DFT results

r2SCAN gives Cu2ZnSiS4 (Pnma) a volume of 18 Å³ per atom. In the lab, Cu2ZnSiS4 (Pmn21) shows a volume of 18.26 Å³/atom (296 K, diffraction).
r2SCAN+rVV10 predicts that TlNbO4 (P2/c) has a density of 7.88 g/cm³ and a cohesive energy of 5.51 eV/atom.